First-principles data

At the GGA-PBE level, a free-standing 2D crystal of ordered Cd₀.₅Hg₀.₅Br₂ (+0.8% in-plane uniaxial strain perpendicular to the shortest lattice vector) shows an electron affinity of 4.92 eV.
According to MACE-MPA-0+D3(BJ) (machine-learned potential), Bi₃GaO₆ (R3) has a volume of 14.7 Å³ per atom.
According to GGA-PBEsol, HfTiN2 (P-6m2) (-2% biaxial strain in the (10-10) plane) has a lattice constant c of 5.437 Å, a density of 10.21 g/cm³, a mean distance to the nearest neighbour of 2.160 Å, a shortest distance from N to its first shell of neighbours of 2.140 Å, a longest distance from N to its first shell of neighbours of 2.223 Å and a strain normal to the (10-10) plane of 1.069 %.
According to SevenNet-l3i5 (machine-learned potential), Cs₂PbZnBr₆ (Pmm2) has a volume of 39.1 Å³ per atom.
According to GGA-PBE, B20 cobalt monosilicide (P2₁3) ((111) in-plane biaxial strain of +1.5%) has a lattice constant a of 4.458 Å, a density of 6.525 g/cm³, a mean distance to the nearest neighbour of 2.326 Å, a shortest distance from Si to its first shell of neighbours of 2.296 Å, a longest distance from Si to its first shell of neighbours of 2.789 Å and a strain normal to the (111) plane of -1.031 %. In the lab, unstrained CoSi (B20, P213) shows a = 4.444 Å. In the lab, unstrained CoSi (P213) shows a density of 6.56 g/cm³ (300 K).
According to GGA-PBEsol, B2 MnRh has a density of states within about 0.2 eV of the Fermi level of 0.768 states/eV per atom, a mean Fermi velocity of 4.100 10⁵ m/s, a spin polarisation near the Fermi level of 76.08 %, a shear modulus (Hill average) of 95.93 GPa, a Young's modulus (Hill average) of 249.3 GPa and an elastic constant C11 of 296.3 GPa.
At the GGA-PBEsol level, NaAgO (I4/mmm) shows a volume of 16.9 Å³ per atom. Experimentally, it has a volume of 17.43 Å³/atom (diffraction).
At the WC level, a free-standing 2D crystal of Sc₂BiSbSe₄Te₂ (ε_biax = -2% in plane) (remark: doubtful) shows an electron affinity of 3.10 eV.
According to GGA-PBE, AgHgAsS3 (Cc) (-1.6% biaxial strain in the (010) plane) has a volume of 23.1 Å³ per atom. In the lab, unstrained AgHgAsS3 (Cc) shows a volume of 21.86 Å³/atom (diffraction).
At the r²SCAN level, NbW₃C₂N₂ (Pmm2) ((001) biaxial strain, ε_∥ = +2%, ε_⊥ = 0) shows a mean distance to the nearest neighbour of 2.205 Å, a shortest distance from C to its first shell of neighbours of 2.166 Å and a longest distance from C to its first shell of neighbours of 2.284 Å.
According to GGA-PBE, thallium hexachlorostannate (Tl₂SnCl₆) (Fm3̄m) ((110) in-plane biaxial strain of +1.6%) has an electron effective mass of 0.58 electron masses.
At the GGA-PBEsol level, Ba₂ZnSb₂ (Ibam) shows a density of 5.598 g/cm³, a mean distance to the nearest neighbour of 2.983 Å, a lattice constant a of 7.134 Å, a lattice constant b of 14.05 Å, a lattice constant c of 6.910 Å and a mean distance from the Sb site to its 2 nearest neighbours of 2.756 Å. When it is measured, a = 7.192, b = 14.133, c = 6.96 Å (200 K, diffraction, on the paper's own axes).
At the GGA-PBEsol level, HfTiGe2 (P21/m) shows a formation energy of -0.69 eV per atom.
According to PBE+D3(BJ), SnGeGaSb₃Se₈ (Pm) has a density of states within about 0.4 eV of the Fermi level of 0.282 states/eV per atom.
At the GGA-PBE level, InGaScAlO6 (Cm) (remark: doubtful) shows a hole mass (harmonic mean over directions) of 2.885 m_e.
According to r2SCAN+rVV10, TaMo₃S₇Te (Cm) has a calculated band gap of 0.00 eV.
According to LDA, scandium orthoaluminate (ScAlO₃) (R32) has a calculated band gap of 4.28 eV.
At the GGA-PBE level, Co₃Fe (Pm3̄m) shows a bulk modulus of 201 GPa.
According to GGA-PBE, Ba2LaNbS6 (C2/m) (+0.8% biaxial strain in the (001) plane) has a volume of 27.6 Å³ per atom.
According to GGA-PBEsol, In₃As₂Sb (P3m1) (ε_[112̄0] = -0.75%, uniaxial) has a volume of 30.3 Å³ per atom.
At the GGA-PBE level, Ho₄Mn₇Sn₆ (Im3̄m) shows a volume of 20.3 Å³ per atom.
At the GGA-PBEsol level, KC8 (P6/mmm) shows a density of states within about 0.2 eV of the Fermi level of 0.224 states/eV per atom.
According to GW (G0W0@PBE), tetragonal PbTiO3 (P4mm) has a calculated smallest direct gap of 3.999 eV.
At the PBE0@PBE level, Cs3RbF4 (Cmmm) (-1.5% uniaxial strain along [100]) shows a calculated smallest direct gap of 8.035 eV.
According to PBE+D3(BJ), WMoS₂Se₂ (P3m1) ((0001) biaxial strain, ε_∥ = +4.5%, ε_⊥ = 0) has an energy relative to the unstrained cell of 55.25 meV/atom and a mean in-plane stress, positive in tension of 9.879 GPa.
At the GGA-PBE level, SnGeSi₂O₈ (P3) (at 2 GPa) shows an electron effective mass of 0.54 electron masses.
At the GGA-PBEsol level, rock-salt magnesium monoxide ((111) in-plane biaxial strain of +1.5%) (remark: without LO-TO splitting) shows a highest zone-center phonon of 371 cm⁻¹. Experiment gives unstrained MgO (rocksalt, Fm-3m) a highest zone-centre phonon of 401 cm⁻¹ (powder, IR absorption).
At the GGA-PBE level, FeCoSi₄ (R3̄m) shows a density of states within about 0.4 eV of the Fermi level of 0.575 states/eV per atom.
According to HSE, ordered Sc₀.₅In₀.₅N (P4/mmm) has a calculated smallest direct gap of 1.570 eV.
According to GGA-PBE, ordered Sc₀.₇₅In₀.₂₅N (C2/c) (remark: doubtful: it includes the strain energy of another functional's geometry) has a formation energy of -1.54 eV per atom.
At the GGA-PBEsol level, NbW₆ (Fmmm) shows a longest distance from W to its first shell of neighbours of 3.215 Å.
At the MACE-MPA-0 (machine-learned potential) level, 6H-carborundum (P6₃mc) ((0001) in-plane biaxial strain of +1%) shows an energy relative to the unstrained cell of 3.736 meV/atom and a mean in-plane stress, positive in tension of 5.586 GPa.